Within rev-vdW-DF2, the (010) surface of Mg2HgSe3 (space group Cc) (6.4 Å film) is found to have an electron affinity χ of 4.21 eV.

the (100) KHg2AlS4 surface (space group I222) (12.8 Å thin film) was studied in r²SCAN+D3(BJ)-ATM, where its electron affinity χ equals 4.05 eV.

the (100) Cs2AuH5 surface (space group I4mm) (15.5 Å thin film) was studied in WC, where its electron affinity χ equals 1.59 eV.

the (001) alpha-cristobalite SiO2 surface (7.0 Å thin film) was studied in SCAN+rVV10, where its electron affinity χ equals 4.27 eV. In experiments on SiO2 (amorphous), the electron affinity is 0.9 eV (300 K, approximate).

Within r²SCAN+D4, a nanosheet of GaTeSiAs (space group P3m1) (2-layer) (remark: doubtful) is found to have an electron affinity χ of 4.51 eV.

Within HSE, the (010) Y5ScN6 surface (space group C2/m) (15.3 Å thin film) is found to have an electron affinity χ of 1.91 eV.

the (100) Cs2PbCl2At2 surface (space group I4/mmm) (14.1 Å thin film) was studied in LDA, where its electron affinity χ equals 3.27 eV.

The (11-20) surface of Ge2SeTe (space group R3m) (8.2 Å film) was studied in HSE, where its electron affinity χ equals 3.93 eV.

The P(O) defect in a sheet of MoTlOCl4 (1-in-4 replacement) was studied in HSE, where its electron affinity χ equals 5.26 eV.

the (11-20) AcTlSe2 surface (space group R-3m) (4.5 Å thin film) was studied in sX-LDA, where its electron affinity χ equals 2.64 eV.

A (001)-oriented slab of GaBr2 (≈10 Å thick, Br → I substitution at the outermost Br sites) was studied in LDA, where its electron affinity χ equals 4.04 eV.

the (001) monoclinic CsSnCl3 surface (space group P2_1/c) (23.0 Å thin film) was studied in LDA, where its electron affinity χ equals 3.65 eV. Measurements on CsSnCl3 (Pm-3m) find an electron affinity of 3.47 eV (film, IPES aligned with DFT DOS).